First-principles data

When L12 Pd3Pt is calculated with MACE-MPA-0 (machine-learned potential), the volume is 15.4 Å³ per atom.
When cubic BaTiO3 in Pm-3m is calculated with DFT (PBE), the volume is 13.1 Å³ per atom. In experiments on it, the volume is 12.89 Å³/atom (diffraction).
When Ba2LaNbO6 in C2/m is calculated with DFT (PBE), the volume is 16.5 Å³ per atom. When it is measured, the volume is 15.61 Å³/atom (300 K, diffraction).
We ran PET-OMat-S (machine-learned potential) on Ag3Li in P63/mmc, no. 194 (biaxially strained by +3% in the (0001) plane) and found that its volume is 17.7 Å³ per atom.
When LiMg2Zn in Fm-3m, no. 225 is calculated with r2SCAN meta-GGA, the volume is 17.7 Å³ per atom.
We ran DFT (PBE) on AlB4Ta in Pmmm, no. 47 and found that its volume is 8.9 Å³ per atom.
When anatase O2Ti (biaxially strained by +3% in the (100) plane) is calculated with Buckingham (force field), the volume is 11.9 Å³ per atom. Measurements on unstrained O2Ti (I41/amd) find a volume of 11.35 Å³/atom (298 K, diffraction).
We ran EAM (force field) on Co9Mo in P-6m2, no. 187 (biaxially strained by -1.6% in the (0001) plane) and found that its volume is 11.5 Å³ per atom.
We ran DFT (PBE) on GeSi3 in P2/m, no. 10 (+0.5% uniaxial deformation along [100]) and found that its volume is 21.3 Å³ per atom.
We ran PET-OMat-S (machine-learned potential) on AlIn2N6Sc2Y in Cm, no. 8 and found that its volume is 14.9 Å³ per atom.
We ran DFT (PBEsol) on C5Si5SnTa in Cm, no. 8 and found that its volume is 12.7 Å³ per atom.
When N2NbV in P3m1, no. 156 (-1% uniaxial deformation along [1-100]) is calculated with DFT (PBE), the volume is 11.9 Å³ per atom.
We ran PBE+D3(BJ) on MoS8Ta4 in P-3m1, no. 164 and found that its volume is 17.2 Å³ per atom.
When CaHf2O6Sr in P4/mmm, no. 123 is calculated with r2SCAN meta-GGA, the volume is 13.7 Å³ per atom.
We ran PET-OMat-S (machine-learned potential) on BaNi2GeSi in I4mm and found that its volume is 20.0 Å³ per atom.
When PSnTe3 in P21/c, no. 14 is calculated with DFT (PBE), the volume is 32.4 Å³ per atom.
We ran vdW-DF-cx on GeN8Si2SnZn4 in P1, no. 1 and found that its volume is 11.5 Å³ per atom.
When Cu5W in R-3c, no. 167 is calculated with MACE-MPA-0 (machine-learned potential), the volume is 12.6 Å³ per atom.
We ran SevenNet-0 (machine-learned potential) on BaBiHfNaO6 in P4/nmm, no. 129 and found that its volume is 14.8 Å³ per atom.
We ran DFT (PBEsol) on AlGaInN3 in P3m1, no. 156 (biaxially strained by +1.5% in the (0001) plane) and found that its volume is 12.6 Å³ per atom.
When O2Si in C2, no. 5 is calculated with PET-OMAD-S (machine-learned potential), the volume is 17.3 Å³ per atom. Measurements on O2Si (P3221) find a volume of 12.58 Å³/atom (298 K, diffraction).
We ran PET-MAD-S 1.6 (machine-learned potential) on WMo2 in P-3m1 (-1% biaxial strain in the (0001) plane) and found that its volume is 15.7 Å³ per atom.
We ran MACE-MPA-0 (machine-learned potential) on Ba2BiO6V in Pm, no. 6 and found that its volume is 19.5 Å³ per atom.
When SSn2Te in Pm, no. 6 (biaxially strained by -1.5% in the (010) plane) is calculated with DFT (PBEsol), the volume is 28.4 Å³ per atom.